PdAgCuO4 [Imma] was studied in PBEsol, where its calculated bandgap equals 0.00 eV.
monoclinic Al₃Ga₃Sb₂PAs₃ [Cm] (+1.5% uniaxial strain along [100]) was studied in evGW0@PBEsol, where its calculated bandgap equals 1.37 eV.
Within TPSSh, orthorhombic ordered MgP₀.₅Sb₁.₅ [Cmc2₁] is found to have a calculated bandgap of 0.63 eV.
V6NiBi2 [P-62m] (on the lattice of Ti6NiBi2) was studied in r2SCAN (remark: doubtful), where its calculated bandgap equals 0.00 eV.
trigonal Nb₆Mg₃O₁₁ [P-3m1] (+1.5% biaxial strain in the (10-10) plane) was studied in GW (G0W0 from r2SCAN), where its calculated bandgap equals 1.07 eV.
Within HSE12s, MnNiSe2O8 [P-3m1] (remark: not the ground state) is found to have a calculated bandgap of 5.00 eV.
Within r2SCAN+rVV10, stibnite antimony sulfide [Pnma] (-0.75% uniaxial strain along [001]) is found to have a calculated bandgap of 1.43 eV. Experiment gives unstrained Sb2S3 (orthorhombic stibnite, Pnma) a band gap of 1.7 eV (single crystal, optical absorption).
Within HSE12s, rhombohedral BiInKCs [R3m] (at 1 GPa) is found to have a calculated bandgap of 0.64 eV.
Cd6S5Te [R3] (+1% uniaxial strain along [1-100], other dimensions held) was studied in GW (G0W0 from r2SCAN), where its calculated bandgap equals 1.85 eV.
trigonal ordered Cs₀.₅K₀.₅ZnP [P-3m1] (on the lattice of CsKZn2As2) was studied in HSE06, where its calculated bandgap equals 1.30 eV.
rhombohedral TiMoCSi [R3m] (at 3 GPa) was studied in PBEsol, where its calculated bandgap equals 0.00 eV.
Within HISS, Zr3SiAs [Cmcm] is found to have a calculated bandgap of 0.00 eV.